{"formula": "SrRu2SiP", "sg": "I4mm", "xc": "DFT-r2SCAN", "volume [Å³/atom]": 18.0}
{"formula": "Zn2ScPd3", "sg": "P4/mmm", "xc": "DFT-r2SCAN", "formation energy [eV/atom]": -0.71}
{"formula": "In2Ga2AlP5", "sg": "R3m", "xc": "PET-MAD-S 1.6 (machine-learned potential)", "shear modulus (Hill average) [GPa]": 39.31, "Young's modulus (Hill average) [GPa]": 99.82, "elastic constant C11 [GPa]": 130.5, "elastic constant C12 [GPa]": 45.49, "elastic constant C13 [GPa]": 37.83, "elastic constant C33 [GPa]": 147.3}
{"formula": "CdAl2S4", "sg": "R-3m", "xc": "HSE06+D3(BJ)", "lowest optical phonon at the zone centre (negative if imaginary) [cm⁻¹]": 54.04}
{"formula": "MgGeN2", "sg": "R-3m", "case": "-1.5% biaxial strain in the (10-10) plane", "xc": "DFT-r2SCAN", "lattice constant c [Å]": 14.64, "density [g/cm³]": 5.651, "mean distance to the nearest neighbour [Å]": 2.049, "shortest distance from Ge to its first shell of neighbours [Å]": 2.012, "longest distance from Ge to its first shell of neighbours [Å]": 2.054, "strain normal to the (10-10) plane [%]": 0.644, "experiment": "unstrained MgGeN2 (Pna21): density = 4.41 g/cm³ (X-ray density, X-ray powder diffraction)"}
{"formula": "hcp Ag", "sg": "P63/mmc", "xc": "DFT-PBEsol", "volume [Å³/atom]": 16.7, "experiment": "volume = 17.81 Å³/atom (diffraction)"}
{"formula": "CaScLi2Ga2", "sg": "P-3m1", "case": "at the lattice parameters of CaScCu2Ga2", "xc": "DFT-HSE06", "remark": "without LO-TO splitting", "highest zone-center phonon frequency [cm-1]": 468}
{"formula": "MgIn2HfO6", "sg": "R3", "xc": "HSEsol", "calculated band gap [eV]": 4.13}
{"formula": "In6NP4As", "sg": "R3", "case": "(0001) biaxial strain, ε = +2%", "xc": "DFT-HSE06", "calculated band gap [eV]": 0.34}
{"formula": "epsilon-Ti2N", "sg": "P42/mnm", "case": "(110) biaxial strain, ε = -1%", "xc": "GFN1-xTB (tight binding)", "energy relative to the unstrained cell [meV/atom]": 1.429, "mean in-plane stress, positive in tension [GPa]": -1.969}
{"formula": "ZrRuFeSn", "sg": "F-43m", "xc": "DFT-HSE06", "volume [Å³/atom]": 15.8}
{"formula": "CdSiN2", "sg": "I-42d", "xc": "DFT-r2SCAN", "formation energy [eV/atom]": -0.75}
{"formula": "InCdGaF6", "sg": "P312", "xc": "DFT-PBEsol", "static dielectric constant": 11.2}
{"formula": "Pb2SnS2Te", "sg": "P-3m1", "xc": "WC", "formation energy [eV/atom]": -0.44}
{"formula": "CuNiO2", "sg": "C2/m", "case": "(001) biaxial strain, ε = -0.5%", "xc": "DFT-r2SCAN", "remark": "doubtful", "net magnetic moment [μB/atom]": 0.25}
{"formula": "NaAlSnO4", "sg": "I-4", "xc": "HSEsol", "mean electron effective mass [m_e]": 0.45}
{"formula": "BaNi2Cd", "sg": "R-3m", "xc": "DFT-HSE06", "formation energy [eV/atom]": -0.03}
{"formula": "CoPt4Cd", "sg": "P4/mmm", "xc": "MACE-MPA-0 (machine-learned potential)", "highest zone-centre vibration of the computed cell [cm⁻¹]": 202.8}
{"formula": "Y2Ti2GeSi", "sg": "P4mm", "xc": "DFT-HSE06", "density of states within about 0.2 eV of the Fermi level [states/eV per atom]": 0.731}
{"formula": "MgZnO2", "sg": "Pmn21", "case": "+0.8% biaxial strain in the (001) plane", "xc": "DFT-HSE06", "calculated smallest direct gap [eV]": 3.496, "experiment": "MgZnO2 (alloy, P63mc): band gap = 4.5 eV (film)"}
{"formula": "Mn2InSn", "sg": "P4/mmm", "xc": "DFT-PBEsol", "remark": "not the ground state", "density [g/cm³]": 8.522, "mean distance to the nearest neighbour [Å]": 2.817, "lattice constant a [Å]": 2.969, "lattice constant c [Å]": 7.593, "mean distance from the Sn site to its 12 nearest neighbours [Å]": 2.859}
{"formula": "alpha-Zr", "sg": "P63/mmc", "xc": "TPSS", "density of states within about 0.4 eV of the Fermi level [states/eV per atom]": 1.171}
{"formula": "Y3Ru2In", "sg": "P4/mmm", "case": "+2% (110) biaxial strain, out-of-plane dimension fixed", "xc": "PBEsol+DMFT", "largest lasting moment of a d shell in the paramagnet [μB]": 0.054, "largest instantaneous moment of a d shell [μB]": 1.464, "mass enhancement of the quasiparticles": 1.086}
{"formula": "TiO2-II", "sg": "Pbcn", "xc": "r²SCAN+D3(BJ)-ATM", "calculated band gap [eV]": 3.06, "experiment": "TiO2 (Pbcn): band gap = 3.18 eV (powder, nanostructure, valence-loss EELS and UV-VIS diffuse reflectance)"}
{"formula": "Ge7Si9", "sg": "R3m", "xc": "DFT-HSE06", "calculated band gap [eV]": 0.94}
{"formula": "Sr2ScO4", "sg": "I4/mmm", "xc": "LAK", "volume [Å³/atom]": 15.4}
{"formula": "NbGa", "sg": "Cmcm", "case": "(010) biaxial strain, ε = -0.5%", "xc": "DFT-PBEsol", "remark": "doubtful: the average over energy may be far from the value at the Fermi level itself, and can even change the other way", "density of states within about 0.2 eV of the Fermi level [states/eV per atom]": 0.264}
{"formula": "SrPtO3", "sg": "Imma", "xc": "DFT-HSE06", "volume [Å³/atom]": 12.3}
{"formula": "Ba2Zn4AlGaCd2", "sg": "Amm2", "xc": "DFT-r2SCAN", "density [g/cm³]": 6.003, "mean distance to the nearest neighbour [Å]": 2.806, "lattice constant a [Å]": 6.439, "lattice constant b [Å]": 6.619, "lattice constant c [Å]": 11.13, "mean distance from the Cd site to its 5 nearest neighbours [Å]": 2.791}
{"formula": "fluorite CaF2", "xc": "DD-r²SCANH", "calculated smallest direct gap [eV]": 13.03, "experiment": "smallest direct gap = 12.1 eV (far-UV reflectance)"}
{"formula": "AgSnSb2", "sg": "Cmmm", "xc": "PET-MAD-S 1.6 (machine-learned potential)", "shear modulus (Hill average) [GPa]": 17.12, "Young's modulus (Hill average) [GPa]": 47.05, "Poisson's ratio (Hill average)": 0.374, "longitudinal speed of sound in a polycrystal [km/s]": 3.379, "transverse speed of sound in a polycrystal [km/s]": 1.516, "elastic Debye temperature [K]": 171.4}
{"formula": "FeIrCu2", "sg": "P4mm", "xc": "PET-OMat-S (machine-learned potential)", "remark": "not the ground state", "formation energy [eV/atom]": 0.07}